Computed values

Crystal, Space group, Theory, Remark, Result, observed
beryl (Al₂Be₃O₁₈Si₆), -, "PET-OMAD, Reuss's bound at 300 K, on a structure that the potential relaxed and DFT didn't", -, bulk modulus K 167 GPa, "bulk modulus 181.09 GPa (beryl, single crystal, 298 K, adiabatic, sample of density 2.698 g/cm3, Hill average from single-crystal elastic constants, ultrasonic pulse)"
Te₃Tl₂, No. 9, SCAN, -, computed smallest direct gap 0.70 eV, "Te3Tl2 (C2/c): band gap 0.7 eV (single crystal, conductivity and Hall effect)"
rock-salt NbC, Fm-3m, r2SCAN+D3, -, bulk modulus K 320 GPa, "bulk modulus 320 GPa (298 K, isothermal)"
Lu₅Si₃, No. 193, r2SCAN+rVV10, -, volume 22 A^3/atom, volume 22.35 Å³/atom (diffraction)
chalcopyrite AgFeSe₂, -, r2SCAN-L, -, ΔHf -0.3 eV per atom, -
CoLi₃MnNiO₆, No. 5, GGA-PBEsol, without LO-TO splitting, highest Γ-point phonon frequency 578 cm⁻¹, -
chalcopyrite CuGaTe2, I-42d, GGA-PBEsol, -, volume 27 A^3/atom, -
CsSnI3, Pnma, HSE, it relaxed far from the starting structure, computed band-gap energy 1.2 eV, -
YCl3, C2/m, HSE06+D3, -, a-axis lattice constant 6.817 angstrom; cell length b 11.759 angstrom; unit-cell edge length c 6.267 angstrom; crystallographic angle β 111.24 degrees, "a = 6.92, b = 11.94, c = 6.44 Å (diffraction, on the paper's own axes)"
L12 Rh₃Sc, -, optB88-vdW, -, ΔHf -0.7 eV per atom, "formation enthalpy -207 kJ/mol (give or take 0.015, by direct synthesis calorimetry)"
B1 FNa, -, r²SCAN, -, ε(0) 5, static permittivity 5.1
pyrite-type MnTe₂, -, r2SCANh, -, volume 28 A^3/atom, volume 27.89 Å³/atom (diffraction)